First-principles data

| Compound | Symmetry | Case | lab value | Theory | Remark | Result |
|---|---|---|---|---|---|---|
| trigonal Ba3NiTa2O9 | P-3m1, #164 | - | - | r2SCAN0 | - | theoretical band gap E_g 6.16 eV |
| orthorhombic SrSn2Se4 | Fdd2, #43 | geometry optimized at the r²SCAN+rVV10 level | - | r2SCANh | it relaxed far from the starting structure | theoretical band gap E_g 1.97 eV |
| Na2O | Fm-3m | - | formation enthalpy = -100.26 kcal/mol | vdW-DF2 | - | E_form -1.55 eV/atom |
| L12 ScPt3 | Pm-3m, #221 | - | a = 3.954 Å (Cu3Au type) | vdW-DF3-opt2 | - | lattice constant a 3.977 Å |
| perovskite KNiF3 | Pm-3m | - | - | r2SCAN+rVV10 | - | E_form -2.68 eV/atom |
| hcp Dy | - | - | ordered moment = 9.5 μB (hexagonal, for Dy, neutron diffraction) | revTPSS | 4f moments left out | Dy spin magnetic moment m_s 0.00 Bohr magnetons |
| orthorhombic TlTaS3 | Pnma, #62 | - | a = 9.228, b = 3.503, c = 14.209 Å (diffraction, on the paper's own axes) | HSE | - | lattice constant a 9.437 Å; unit cell dimension b 3.516 Å; lattice parameter c 14.580 Å |
| beta-AgI | P63mc | - | C44 = 3.7 GPa (wurtzite, 298 K), C66 = 3.99 GPa (wurtzite, 298 K) | r²SCAN | - | elastic stiffness constant C44 4.1 GPa; elastic stiffness constant C66 4.5 GPa |